Crystal & Symmetry & System & Method & Remark & Result & measured \\
\hline
LuNbO4 & P-4m2 & on the lattice of ScNbO4 & GW (G0W0@PBE) & doubtful: the step to a band edge, which was taken from another method's bands, may not hold here & calculated band gap 1.0 eV & - \\
Ba₂HgO₃ & C2/c & - & GGA-PBEsol & - & mean distance from the Hg site to its 4 nearest neighbours 2.248 Å & - \\
Ge₅Si₇ & P3m1 & - & GGA-PBE & - & volume 22 Å³/atom & - \\
zinc-blende gallium mononitride & - & +0.5% strain applied along the [111] axis & MACE-MPA-0 (machine-learned potential) & - & energy relative to the unstrained cell 0.313 meV/atom; uniaxial stress, positive in tension 1.702 GPa & - \\
WMo & Cmmm & +0.8% biaxial strain in the (100) plane & DFT-LDA & - & density of states within about 0.2 eV of the Fermi level 0.557 states/eV per atom; mean Fermi velocity 7.836 10⁵ m/s; energy relative to the unstrained cell 3.183 meV/atom; mean in-plane stress, positive in tension 4.569 GPa & - \\
glaserite-type K3NaSe2O8 & P-3m1 & +1.5% uniaxial strain along [1-100] & r²SCAN & - & volume 16 Å³/atom & unstrained K3NaSe2O8 (P-3m1): volume 16.29 Å³/atom (diffraction) \\
Ge₂O₈SiZr & P2/m & - & SevenNet-l3i5 (machine-learned potential) & - & volume 10 Å³/atom & - \\
MoS₂Te₂W & P3m1 & shear strain of +4.5% between the [11̄00] and [0001] directions & optB88-vdW & - & energy relative to the unstrained cell 1.843 meV/atom; shear stress 0.566 GPa & - \\
O₆Pb₂SnZr & I4mm & in the Pb₂ZrTiO₆ lattice & GGA-PBEsol & - & hole mass (harmonic mean over directions) 0.565 m_e & - \\
Sb₄Se₃Te₃ & - & isolated sheet, both in-plane lattice constants changed by -1.5% & DFT-LDA & - & hole mass (harmonic mean over directions) 0.203 m_e & - \\
gamma-Nb4N3 & I4/mmm & +2% biaxial strain in the (100) plane & PET-OMat-S (machine-learned potential) & - & energy relative to the unstrained cell 17.09 meV/atom; mean in-plane stress, positive in tension 10.54 GPa & - \\
Rh₅Ti₃ & Pbam & shear strain of +3.38% between the [100] and [001] directions & MACE-MPA-0 (machine-learned potential) & - & energy relative to the unstrained cell 4.611 meV/atom; shear stress 2.966 GPa & - \\
SbScSe₂Te & R3m & - & optB88-vdW & doubtful: it includes the strain energy of another functional's geometry & formation energy -0.8 eV/atom & - \\
MoNaOS & R3m & (0001) biaxial strain, ε = -1% & PW91 & - & density of states within about 0.2 eV of the Fermi level 0.405 states/eV per atom; mean Fermi velocity 4.468 10⁵ m/s & - \\
tetragonal rutile tin(IV) oxide & - & +1% strain applied along the [100] axis & GGA-PBEsol & - & hole mass (harmonic mean over directions) 1.438 m_e; energy relative to the unstrained cell 0.378 meV/atom; uniaxial stress, positive in tension 1.107 GPa & - \\
Ge3Si3N8 & Pm & -1% uniaxial strain along [001] & GGA-PBEsol & - & mean electron effective mass 0.37 m_e & - \\
AlBN₂ & P3m1 & (0001) biaxial strain, ε = -3.6% & WC & - & volume 8 Å³/atom & - \\
HfO₆Pb₂Ti & R3m & - & r²SCAN & - & hole mass (harmonic mean over directions) 0.672 m_e & - \\
AlN₂Sc & Pna2₁ & - & optB86b-vdW & doubtful: it includes the strain energy of another functional's geometry & energy relative to the P3m1 structure -66.67 meV/atom & - \\
Al₈Mn₄Zr & I4/mmm & - & GGA-PBE & - & formation energy -0.3 eV/atom & - \\
C₅Hf₆ & C2/m & - & DFT-LDA & - & density of states within about 0.4 eV of the Fermi level 0.229 states/eV per atom & - \\
AgBiO₂ & C2/c & - & r²SCAN & - & mean electron effective mass 0.56 m_e & - \\
O₈OsSr₄V & Cmmm & - & r²SCAN & - & largest spin moment on one atom 1.170 μB & - \\
pyrite-type platinum dibismuthide & Pa3̄ & - & GGA-PBEsol & - & density of states within about 0.4 eV of the Fermi level 0.384 states/eV per atom; shear modulus (Hill average) 30.37 GPa; Young's modulus (Hill average) 82.41 GPa; elastic constant C11 158.9 GPa; elastic constant C12 64.29 GPa; elastic constant C44 22.39 GPa & - \\